Calculated properties

Crystal  Symmetry  System  measured  Functional  Result
tetragonal silver aluminate  I4̄2d  -  AgAlO2 (P63/mmc): volume 11.09 Å³/atom (diffraction)  SCAN+rVV10  volume per atom 12.5 Å3/atom
GeSi6C  P3m1  +1% biaxial strain in the (0001) plane  -  GFN1-xTB (tight binding)  energy difference ΔE with respect to the unstrained lattice 2.354 meV/atom; ⟨σ_∥⟩ (tension positive) 1.957 GPa